Simulation summary

When Ag2HgGeS3Te [Cm, no. 8] is calculated with PBEsol, the lowest Γ-point phonon frequency excluding acoustic modes (imaginary reported as negative) is 21.78 cm-1. We ran r2SCAN on Ir2Cu5 [C2/m, no. 12] and found that its mean atomic volume is 12.4 Å^3/atom. When InGaB2N4 [I-42m] is calculated with r2SCAN, the calculated band gap E_g is 2.37 eV. When GaB2As3 [Imm2] is calculated with HSE06, the calculated band gap E_g is 1.15 eV. When GaVO4 [Fd-3m, no. 227] is calculated with GW (G0W0@r²SCAN), the calculated lowest direct bandgap is 5.288 eV. We ran HSE12 on tetragonal ZrO2 (uniaxially strained by -2% along [001]) and found that its calculated lowest direct bandgap is 6.156 eV. Measurements on ZrO2 (tetragonal, P42/nmc) find a smallest direct gap of 5.87 eV (film, nanostructure, 5 nm layers in Al2O3 nanolaminate, Al2O3 absorption subtracted, optical transmission and reflection). When CdZnSi2Sb3P [P1, no. 1] is calculated with SevenNet-l3i5 (machine-learned potential), the B_0 is 47 GPa. We ran HSE06 on Mg3RhGa2 [Immm, no. 71] (remark: doubtful: it relaxed to a cell whose proportions differ from the given one's by over 8%) and found that its mean atomic volume is 18.0 Å^3/atom. When Sr2Ag4AlPbGe2 [C2, no. 5] is calculated with PBEsol, the average DOS within approximately ±0.4 eV of the Fermi level is 0.360 states/eV per atom, the Hill shear modulus is 27.36 GPa, the isotropic Young's modulus in the Voigt–Reuss–Hill (VRH) scheme is 71.91 GPa, the Γ-point frequency of the computational cell's topmost phonon branch is 271.1 cm-1, the E_mix (ref. SrAg2PbGe and SrAg2AlGe, both Imm2) is -4.637 meV/atom and the Voigt-Reuss-Hill Poisson ratio ν_VRH is 0.314. We ran LDA on Zn2Mn2S3Te [Pm, no. 6] and found that its formation enthalpy is -0.38 eV atom⁻¹. When CaMgCu [I4mm, no. 107] is calculated with LDA, the formation enthalpy is -0.05 eV atom⁻¹. We ran r2SCAN on LaAl [P63/mmc] (on the lattice of SrAl) and found that its calculated band gap E_g is 0.00 eV. In the lab, unstrained LaAl (Cmcm) shows a band gap of 0 eV (a metal, no gap). We ran r2SCAN on Ir2CoAl3 [P-3m1, no. 164] and found that its calculated band gap E_g is 0.00 eV. We ran r2SCAN on Zn4SSe2Te [Pmm2, no. 25] and found that its formation enthalpy is -0.79 eV atom⁻¹. When Ba2H2O2ClBr [P3m1, no. 156] is calculated with OFR2, the mean atomic volume is 21.9 Å^3/atom. When CdI2-type SiS2 [P-3m1] is calculated with optB88-vdW (remark: without LO-TO splitting), the highest Γ-point phonon frequency is 550 cm-1. Experimentally, SiS2 (bulk chain structure of edge-sharing tetrahedra, Ibam) has a highest zone-centre phonon of 630 cm⁻¹ (Raman).